When C2H6Cd (P21/c) is measured, the volume is 11.16 Å³/atom (150 K, diffraction). PET-OMat-S+D3(BJ) (machine-learned potential) predicts that C2H6Cd in P2_1/c has a volume of 10 Å³/atom.